Computed values

crystal, symmetry, system, experiment, method, remark, result
Cd4SeS3, Amm2, -, -, r2SCAN meta-GGA, -, density 4.710 g/cm³; mean distance to the nearest neighbour 2.541 Å; lattice constant a 4.239 Å; lattice constant b 10.11 Å; lattice constant c 10.28 Å; mean distance from S to its 4 nearest neighbours 2.557 Å
MnPd2Pb, Fm-3m, -, -, optPBE-vdW, -, bulk modulus 94 GPa
CsSbTe2, R-3m, -, -, HSE06 hybrid DFT, doubtful, hole mass (harmonic mean over directions) 0.500 m_e
NaAg3ZrSe4, P-43m, -, -, r2SCAN meta-GGA, -, lowest optical phonon at the zone centre (negative if imaginary) 34.13 cm⁻¹; mean electronic relative permittivity 5.224; long-wavelength refractive index (mean over directions) 2.286; birefringence (extraordinary less ordinary index) 0.000
MnHfH6, R-3m, -, -, HISS, -, density of states within about 0.2 eV of the Fermi level 0.017 states/eV per atom; largest spin moment on one atom 0.881 μB
MgB2GeO6, R-3, -, -, HSE06+BSE, -, binding energy of the lowest direct exciton 0.875 eV; energy of the lowest bright exciton 5.900 eV; refractive index at 589 nm with excitons 1.858
In3AlP3Sb, Pmm2, biaxially strained by +2% in the (100) plane, -, r²SCAN50, -, "calculated smallest direct gap 3.146 eV; energy relative to the unstrained cell 9.612 meV/atom; mean in-plane stress, positive in tension 2.953 GPa"
AgZnInSeS2, P1, -, -, r2SCAN meta-GGA, doubtful, hole mass (harmonic mean over directions) 1.002 m_e
barium metaniobate, C2/m, -, "BaNb2O6 (C2221): band gap = 3.77 eV (powder, diffuse reflectance)", mBEEF, -, calculated band gap 4.07 eV
AgAuAl2, P4mm, -, -, r2SCAN meta-GGA, doubtful: the cell and its end members may not have kept one structure, energy of mixing from AuAl and AgAl in the P4/nmm structure 10.89 meV/atom
Cs3AuC4N4, R3c, -, -, PET-MAD-S 1.6 (machine-learned potential), -, volume 25.1 Å³/atom
YPt2Zn, P4/mmm, -, -, PET-OMat-S (machine-learned potential), -, volume 17.9 Å³/atom
CdI2-type hafnium(IV) sulfide, -, under 4.5 GPa pressure, -, PBEsol on HSE06 bands + SOC, -, electron mobility at 300 K (mean over directions) 42.64 cm²/(V s); electron mobility at 300 K (in the basal plane) 53.98 cm²/(V s); hole mobility at 300 K (mean over directions) 62.65 cm²/(V s); hole mobility at 300 K (in the basal plane) 31.67 cm²/(V s); hole mobility at 300 K (along c) 124.6 cm²/(V s)
TaNi2Ga, Fm-3m, on the lattice of HfNi2Ga, -, DFT (PBEsol), -, magnetic moment 0.00 μB/atom
CaIn2TiO6, R3, under 3 GPa pressure, -, r²SCAN+D3(BJ), -, mean electronic relative permittivity 4.528; long-wavelength refractive index (mean over directions) 2.128; birefringence (extraordinary less ordinary index) -0.081
nickel monosilicide, Pmmn, -, -, PET-OMat-S (machine-learned potential), -, lowest optical phonon at the zone centre (negative if imaginary) 184.6 cm⁻¹
Sr3AsIBr2, P4/mmm, -, -, DFT (PBEsol), -, formation energy -1.84 eV/atom
TiAlCo2, P4/mmm, -, -, PBEsol+DMFT, -, largest lasting moment of a d shell in the paramagnet 0.281 μB; largest instantaneous moment of a d shell 1.595 μB; mass enhancement of the quasiparticles 1.548
Sb2O2S, P2_1/m, -, -, DFT-LDA, -, formation energy -1.11 eV/atom
FrAgCu2Te2, C2/m, -, -, r²SCAN+D3(BJ)-ATM, -, hole mass (harmonic mean over directions) 0.484 m_e; highest zone-centre vibration of the computed cell 285.4 cm⁻¹
zinc-blende aluminium nitride, -, under 6 GPa pressure, AlN (P63mc) at ambient pressure: thermal conductivity = 285 W/(m K) (300 K), PET-MAD-S 1.6 (machine-learned potential), -, mean lattice thermal conductivity at 300 K 346.2 W/(m K); mean lattice thermal conductivity at 300 K with a single isotope of each element 346.8 W/(m K)
CdSiGeO5, C2/c, -, -, r2SCAN meta-GGA, -, mean distance from Cd to its 7 nearest neighbours 2.371 Å
Ca6S5Se, C2/m, under 4 GPa pressure, -, r2SCAN meta-GGA, -, lowest optical phonon at the zone centre (negative if imaginary) 136.1 cm⁻¹; mean electronic relative permittivity 4.807; long-wavelength refractive index (mean over directions) 2.193
Hf3TaC4, Cmmm, -, -, DFT (PBEsol), -, bulk modulus 274 GPa